LaLuO3 (P3m1); DFT-HSE06; calculated VBM–CBM gap 5.75 eV [experiment: LaLuO3 (Pnma): optical gap 5.6 eV (at an unstated temperature, on a single crystal)]
alpha-Ga2O3 (R-3c), (0001) surface, 6.7 Å film; HSE06@PBE; calculated VBM–CBM gap 4.93 eV [experiment: bulk Ga2O3 (α, corundum, R-3c): band gap 5.1 eV]
Si$_3$GeO$_8$ (C2); revPBE+D3(BJ); calculated VBM–CBM gap 4.78 eV
Hf$_2$GeSiO$_8$ (I$\bar{4}$); HSE06@PBE; calculated VBM–CBM gap 6.24 eV
zinc-blende InP, (110) facet, d$_{slab}$ = 6.3 Å; HSE06@PBE; calculated VBM–CBM gap 1.28 eV [experiment: bulk InP (F-43m): band gap 1.35 eV (300 K)]
GeSi$_3$ (R3m), (11$\bar{2}$0) facet, H-passivated thin film, t = 5.8 Å; DFT-PBEsol; calculated VBM–CBM gap 1.39 eV
2H-SnS$_2$ (P$\bar{3}$m1), two-dimensional (2D) nanosheet, 1L; PBE+D3(BJ); calculated VBM–CBM gap 1.56 eV [experiment: SnS2 (P-3m1): band gap 2.27 eV (monolayer)]
AlIn$_4$P$_3$As$_2$ (R3m), (11$\bar{2}$0) facet, d$_{slab}$ = 6.2 Å; HSE03; calculated VBM–CBM gap 0.96 eV